{"compound": "AlC₃Hf₂W₂", "space_group": "P3̄m1, trigonal", "method": "DFT (r2SCAN)", "density of electronic states g(E) within roughly 0.4 eV on either side of the Fermi level [states/eV per atom]": 0.307}
{"compound": "ordered Ta₀.₂₅Nb₀.₇₅Se₂", "space_group": "P2/m, monoclinic", "system": "+1.5% uniaxial strain along [100]", "method": "DFT (r2SCAN)", "density of electronic states g(E) within roughly 0.4 eV on either side of the Fermi level [states/eV per atom]": 0.602, "E_strain [meV per atom]": 1.041, "uniaxial stress (+ tensile, − compressive) [GPa]": 0.907}
{"compound": "Co₆Ge₆Zr", "space_group": "P6/mmm, hexagonal", "system": "+0.8% biaxial strain in the (11-20) plane", "method": "DFT-PBEsol", "density of electronic states g(E) within roughly 0.4 eV on either side of the Fermi level [states/eV per atom]": 0.710}
{"compound": "Fe₂Mn₉Pt", "space_group": "P4/mmm, tetragonal", "system": "-3% uniaxial strain along [100]", "method": "DFT (LDA)", "density of electronic states g(E) within roughly 0.4 eV on either side of the Fermi level [states/eV per atom]": 1.392, "E_strain [meV per atom]": 9.463, "uniaxial stress (+ tensile, − compressive) [GPa]": -9.062}
{"compound": "La2Ru6InSi3", "space_group": "Pmm2", "system": "-3% uniaxial strain along [001]", "method": "DFT-PBEsol", "density of electronic states g(E) within roughly 0.4 eV on either side of the Fermi level [states/eV per atom]": 0.837, "uniaxial stress (+ tensile, − compressive) [GPa]": -3.623}
{"compound": "Ge₂Ni", "space_group": "Cmce, orthorhombic", "system": "+2% biaxial strain in the (001) plane", "method": "DFT (r2SCAN)", "density of electronic states g(E) within roughly 0.4 eV on either side of the Fermi level [states/eV per atom]": 0.368, "direction-averaged in-plane stress σ_ip (positive for tension) [GPa]": 4.591}
{"compound": "S₂V", "space_group": "Pa3̄, cubic", "system": "+1% biaxial strain in the (001) plane", "method": "DFT-PBEsol", "remark": "doubtful", "density of electronic states g(E) within roughly 0.4 eV on either side of the Fermi level [states/eV per atom]": 0.926, "spin polarisation near the Fermi level [%]": 52.79}
{"compound": "orthorhombic NiSiTi", "system": "-1.5% biaxial strain in the (010) plane", "method": "DFT-PBE", "density of electronic states g(E) within roughly 0.4 eV on either side of the Fermi level [states/eV per atom]": 0.540}
{"compound": "Pt₆STe₅", "space_group": "Cm, monoclinic", "system": "+5.4% shear strain between [100] and [010]", "method": "DFT-PBEsol", "density of electronic states g(E) within roughly 0.4 eV on either side of the Fermi level [states/eV per atom]": 0.464, "E_strain [meV per atom]": 6.281, "shear component of the stress tensor [GPa]": 1.746}
{"compound": "O₆TeW", "space_group": "Pmmn, orthorhombic", "method": "LAK", "remark": "doubtful", "density of electronic states g(E) within roughly 0.4 eV on either side of the Fermi level [states/eV per atom]": 0.138}
{"compound": "YBi2", "space_group": "Cmce", "method": "DFT-PBEsol", "density of electronic states g(E) within roughly 0.4 eV on either side of the Fermi level [states/eV per atom]": 0.403}
{"compound": "CrAu4", "space_group": "I4/m", "system": "spins alternating (101) planes", "observed": "CrAu4 (Au4X structure, I4/m): ordered moment = 3.2 μB (for Cr, literature magnetic measurement)", "method": "DFT-PBEsol", "density of electronic states g(E) within roughly 0.4 eV on either side of the Fermi level [states/eV per atom]": 0.506, "maximum local spin moment [Bohr magnetons]": 4.085}
{"compound": "Mo₂Se₈VW", "space_group": "P6̄m2, hexagonal", "system": "+1.5% biaxial strain in the (0001) plane", "method": "r2SCAN+rVV10", "density of electronic states g(E) within roughly 0.4 eV on either side of the Fermi level [states/eV per atom]": 0.120, "spin polarisation near the Fermi level [%]": -13.96, "maximum local spin moment [Bohr magnetons]": 1.110}
{"compound": "S₄TaW", "space_group": "P3̄m1, trigonal", "system": "-2.4% biaxial strain in the (0001) plane", "method": "PBE+D3(BJ)", "density of electronic states g(E) within roughly 0.4 eV on either side of the Fermi level [states/eV per atom]": 0.321, "E_strain [meV per atom]": 19.83, "direction-averaged in-plane stress σ_ip (positive for tension) [GPa]": -7.398}
{"compound": "ordered W₀.₁₂₅Mo₀.₈₇₅N", "space_group": "P6̄m2, hexagonal", "system": "+1.6% biaxial strain in the (0001) plane", "method": "DFT-PBE", "density of electronic states g(E) within roughly 0.4 eV on either side of the Fermi level [states/eV per atom]": 0.425, "E_strain [meV per atom]": 10.33, "direction-averaged in-plane stress σ_ip (positive for tension) [GPa]": 10.41}
{"compound": "NbRu3O8", "space_group": "Cmmm", "method": "SCAN", "density of electronic states g(E) within roughly 0.4 eV on either side of the Fermi level [states/eV per atom]": 0.501}
{"compound": "Mn₂PdPt", "space_group": "Pmmm, orthorhombic", "observed": "Mn2PdPt (alloy, P4/mmm): ordered moment = 4.09 μB (for Mn, 296 K, neutron powder diffraction)", "method": "DFT (r2SCAN)", "density of electronic states g(E) within roughly 0.4 eV on either side of the Fermi level [states/eV per atom]": 0.314, "maximum local spin moment [Bohr magnetons]": 4.085}
{"compound": "C₂TiV", "space_group": "R3̄m, rhombohedral", "method": "LDA (VWN)", "density of electronic states g(E) within roughly 0.4 eV on either side of the Fermi level [states/eV per atom]": 0.417}
{"compound": "Cu₂NiSe₃", "space_group": "P6̄m2, hexagonal", "method": "DFT-PBEsol", "density of electronic states g(E) within roughly 0.4 eV on either side of the Fermi level [states/eV per atom]": 0.692}
{"compound": "InLi₂Pb", "space_group": "Pmmm, orthorhombic", "system": "P4/mmm order with 33% unlike pairs", "method": "DFT-PBE", "density of electronic states g(E) within roughly 0.4 eV on either side of the Fermi level [states/eV per atom]": 0.346, "relative energy vs. the P4/mmm ordering with 67% heteroatomic pairs [meV per atom]": -1.712}
{"compound": "ordered Sn₀.₂₅Si₁.₂₅Ge₀.₅C", "space_group": "P3m1, trigonal", "method": "DFT-PBEsol", "density of electronic states g(E) within roughly 0.4 eV on either side of the Fermi level [states/eV per atom]": 0.210}
{"compound": "CoPt4Ni3Si8", "space_group": "Pm", "system": "+2.4% uniaxial strain along [001]", "method": "WC", "density of electronic states g(E) within roughly 0.4 eV on either side of the Fermi level [states/eV per atom]": 0.293}
{"compound": "NbO2", "space_group": "C2/m", "system": "-1.5% uniaxial strain along [001]", "method": "DFT (r2SCAN)", "remark": "doubtful: the average over energy may be far from the value at the Fermi level itself, and can even change the other way", "density of electronic states g(E) within roughly 0.4 eV on either side of the Fermi level [states/eV per atom]": 0.289}
{"compound": "Ge₈Si₃Sn₃", "space_group": "Cm, monoclinic", "system": "+2.25% uniaxial strain along [001], other dimensions held", "method": "DFT-PBE", "density of electronic states g(E) within roughly 0.4 eV on either side of the Fermi level [states/eV per atom]": 0.092, "E_strain [meV per atom]": 3.562, "uniaxial stress (+ tensile, − compressive) [GPa]": 2.046}